First-principles data

1. Cs2MgCdAs2 (P-4m2): PET-MAD-S 1.6 (machine-learned potential) volume 31.2 Å³/atom
2. WPt3 (P4/mmm): BEEF-vdW volume 15.8 Å³/atom
3. tetragonal strontium titanium trioxide, +1% uniaxial strain along [100]: r²SCAN volume 12.0 Å³/atom [experimental value: unstrained SrTiO3 (I4/mcm): volume = 11.84 Å³/atom (diffraction)]
4. HfGeS<sub>4</sub> (No. 88): SevenNet-l3i5 (machine-learned potential) volume 19.7 Å³/atom
5. BaCa<sub>3</sub>Zn<sub>4</sub>Ge<sub>4</sub> (No. 12), -2.4% uniaxial strain along [001]: GGA-PBEsol volume 22.2 Å³/atom
6. Mg<sub>2</sub>Sn<sub>2</sub>P<sub>3</sub>As (No. 5), +1.5% biaxial strain in the (001) plane: HISS volume 25.7 Å³/atom
7. B2 VRu (No. 221), +1.5% uniaxial strain along [111]: HISS volume 13.0 Å³/atom [experimental value: unstrained VRu (Pm-3m): volume = 13.37 Å³/atom (diffraction)]
8. Ta<sub>2</sub>CN (No. 156), -3% biaxial strain in the (0001) plane: r²SCAN volume 13.0 Å³/atom